Calculated properties

WC predicts that quadruple perovskite CaO12Pd3V4 has a density of states within about 0.4 eV of the Fermi level of 0.481 states/eV per atom, a spin polarisation near the Fermi level of 48.78 % and a largest spin moment on one atom of 0.918 μB.
DFT-PBEsol gives a sheet of FeNiTe (iron nickel telluride) a work function of 3.96 eV.
DFT (r2SCAN) gives a neutral Te vacancy (3-fold site) in Ga5As3Te3 (Pmm2) (66-atom cell) a density of states within about 0.4 eV of the Fermi level of 0.088 states/eV per atom.
DFT-PBEsol predicts that RbScTl2Cl6 (rubidium scandium thallium chloride) (R3) has a formation energy of -1.67 eV per atom.
SOGGA11 gives a neutral H interstitial defect (H_{i}) in intermetallic TaW7 (P-4m2) (supercell of 32 atoms, under tungsten-rich conditions) (remark: doubtful: it includes the strain energy of another functional's geometry) a formation energy of 0.37 eV.
TASK predicts that HfTiTe4 (hafnium titanium telluride) (P2/m) has a density of states within about 0.4 eV of the Fermi level of 0.316 states/eV per atom.
DFT-PBEsol gives HKNaP (P3m1) a lattice constant a of 4.952 Å, a lattice constant c of 4.208 Å, a density of 1.748 g/cm³, a mean distance to the nearest neighbour of 2.179 Å and a mean distance from P to its nearest neighbour of 1.459 Å.
DFT-PBEsol gives the neutral N vacancy (VN) in AsGaInN (Pmm2) (supercell size: 32 atoms, reference: pure elements) a formation energy of -0.46 eV.
r2SCAN+D3(BJ) predicts that the (11-20) face of AsN2SZr4 (P-6m2) (8.4 Å thick) has a work function of 3.21 eV.
hybrid DFT (HSE06) predicts that the (100) face of HfN2OZr (I4mm) (8.0 Å thick) has a surface energy of 1.14 J/m².
SevenNet-0 (machine-learned potential) gives Br4CdGe (C2/m) (remark: doubtful: it includes the strain energy of another functional's geometry) a formation energy of -0.82 eV per atom.
revTPSS predicts that Mg2Si (dimagnesium silicide) (Fm-3m) has a volume of 21.2 Å³ per atom. Measurements on it find a volume of 21.34 Å³/atom (diffraction).
r2SCAN+SOC predicts that Ag substituting for Cu (next to 10 Cu and 2 Ir) in IrCu7 (Fm-3m) (1 in 28) has a density of states within about 0.4 eV of the Fermi level of 0.473 states/eV per atom.
DFT (r2SCAN) gives As substituting for Se (site 1 of 3) in Sn5TeSe5 (P-1) (1 in 15) a substitution energy of 1.06 eV.
PBE0 gives AlCNSi (P3m1) a volume of 10.3 Å³ per atom.
DFT (r2SCAN) gives the (11-20) surface of InBiTe2 (R-3m) (9.0 Å film) a mean distance to the nearest neighbour of 3.015 Å, a distance between the film's outermost nuclei of 6.815 Å and a shortest distance between two atoms of 2.953 Å.
vdW-DF-cx gives a neutral Al antisite on the Cu site (AlCu) (site 1 of 5) in intermetallic Ca2Cu7Al3 (P2/m) (24-atom supercell) a density of states within about 0.4 eV of the Fermi level of 0.431 states/eV per atom.
r2SCAN+D3(BJ) predicts that CNSi2Ti4 (P-3m1) has a density of states within about 0.4 eV of the Fermi level of 0.383 states/eV per atom.
DFT (r2SCAN) predicts that a neutral B interstitial defect (B_{i}) in AsS2Y3 (Immm) (30-atom supercell) has a largest shift of a host atom of 0.247 Å.
DFT-PBEsol gives a neutral As antisite on the Rh site (AsRh) (4-fold site) in As3Rh6SbSr (P-6m2) (supercell size: 33 atoms, reference: pure elements) a formation energy of 2.32 eV.
PET-OMat-S (machine-learned potential) predicts that intermetallic TaNb7Ru (Imm2) has a formation energy of -0.10 eV per atom.
PET-OMat-S (machine-learned potential) predicts that Ag4SiGeTe6 (Cm) has a formation energy of -0.09 eV per atom.
DFT (r2SCAN) predicts that a neutral Si vacancy (site 4 of 7) in Sn5Si7 (Pmm2) (24-atom cell) has a mean outward shift of the defect site's first shell of neighbours of -0.239 Å and a largest shift of a host atom of 0.336 Å.
HSE06+D3(BJ) predicts that a Cl dopant on a S site (ClS) (site 1 of 3) in PdNb2S6 (palladium niobium sulfide) (C2/m) (5.56% Cl doping) has a density of states within about 0.4 eV of the Fermi level of 0.115 states/eV per atom.